DFT results

Crystal, Space group, Case, measured, Functional, Remark, Result
Nb2CSi, "R-3m, no. 166", -, -, PET-MAD-S 1.6 (machine-learned potential), -, G_Hill 83.04 GPa; E_VRH 218.4 GPa; c11 287.0 GPa; c12 125.4 GPa; c13 163.2 GPa; c33 303.1 GPa
NbTiN2, "P-6, no. 174", at the lattice parameters of NbRuN2, -, PBEsol, -, mean NN distance 2.025 Å; mean first-shell distance ⟨R⟩ for the Ti site 2.044 Å
Ba2SrMn6O15, C2/m, -, -, PBE+U, -, magnetization M 0.75 Bohr magnetons per atom
δ-divanadium pentoxide, "C2/c, no. 15", -, "V2O5 (Pmmn): formation enthalpy = -1550 kJ/mol (298 K, Kubaschewski thermochemical tables)", PBEsol, doubtful: it includes the strain energy of another functional's geometry, heat of formation -2.22 eV per atom
W4S5Se3, P3m1, -1% biaxial strain in the (0001) plane, -, vdW-DF-cx, -, calculated min. direct gap 1.133 eV
MnP-type iridium monosilicide, "Pnma, no. 62", -, volume = 13.99 Å³/atom (diffraction), MACE-MPA-0 (machine-learned potential), -, average volume per atom 14.4 Å³ per atom
Ba3P6N8O6, "P-3, no. 147", -, -, HSE06@PBE, -, calculated min. direct gap 6.068 eV
Y5Bi3, "P63/mcm, no. 193", -, -, PET-OMAD-S (machine-learned potential), without LO-TO splitting, highest Γ-point phonon frequency 204 cm-1
wurtzite cadmium(II) selenide, -, -, -, PBEsol+D3(BJ), -, lowest zone-center optical phonon frequency (negative if imaginary) 29.33 cm-1
Si2CO6, C2, at 2.5 GPa, -, PBEsol, -, average volume per atom 10.1 Å³ per atom
Ta3VC4, Pm-3m, -, -, PBEsol, -, lowest zone-center optical phonon frequency (negative if imaginary) 148.8 cm-1
KScZr2O6, "P4/mmm, no. 123", -, -, PBEsol, doubtful, electron effective mass m* 0.79 m0
WNb2VO8, "Pm, no. 6", uniaxial strain ∥ [100]: +3%, -, r2SCAN, -, density of states within about 0.4 eV of the Fermi energy 0.367 states/eV per atom; DOS spin polarization near E_F 30.49 %; maximum spin magnetic moment on a single atom 1.422 Bohr magnetons
cobaltosic oxide, "Fd-3m, no. 227", -, -, WC, -, magnetization M 0.00 Bohr magnetons per atom
HfSn2GeO8, Pmmm, +0.8% biaxial strain in the (100) plane, -, MACE-MPA-0 (machine-learned potential), -, average volume per atom 12.1 Å³ per atom
Ti2NiSn, "Ama2, no. 40", at the lattice parameters of Mn2NiSn, -, PBE, -, density of states at the Fermi level 0.812 states/eV per atom